First-principles data

r2SCAN gives MgAuGa in No. 189 a volume of 17.7 Å³ per atom. When it is measured, the volume is 17.62 Å³/atom (296 K, diffraction).
HSE06 gives cubic scandium fluoride a calculated least direct gap of 9.31 eV and a calculated band gap with spin-orbit coupling of 8.78 eV.
r2SCAN+rVV10 gives C20H20N6NiO10 in No. 2 a site moments (Ni) of 1.66 μB.
r2SCAN shifted to the HSE06 gap gives SrScPuO6 in No. 163 an onset of direct absorption at 1 per μm of 3.30 eV, a calculated onset above band gap of 0.15 eV, an onset of direct absorption at 10 per μm of 3.63 eV, a direct absorption at 589 nm of 0.00 per μm and an efficiency of an ideal solar cell 0.5 μm thick by direct absorption of 2.2 %.
HSE06 gives FrLiPbO3 in No. 11 a calculated least direct gap of 2.68 eV, a calculated band gap with spin-orbit coupling of 2.53 eV and a calculated least direct gap with spin-orbit coupling of 2.64 eV.
r2SCAN predicts that AcPdIrO6 in No. 163 has a formation energy of -1.55 eV per atom.
r2SCAN shifted to the HSE06 gap predicts that Li2Mg2(SO4)3 in No. 60 has a refractive index at 589 nm (along a) of 1.55, a refractive index at 589 nm (along b) of 1.54 and a refractive index at 589 nm (along c) of 1.55.
r2SCAN predicts that Pr5Zr3Ni16As12 in No. 189 has an electrons per atom (filled shells, Pr 5d) of 2.4, a band centre from the Fermi level (filled shells, Pr 5d) of -3.06 eV, an electrons per atom (filled shells, Zr 4d) of 3.2, a band centre from the Fermi level (filled shells, Zr 4d) of -3.04 eV, an electrons per atom (filled shells, Ni 3d) of 8.9 and a band centre from the Fermi level (filled shells, Ni 3d) of -2.00 eV.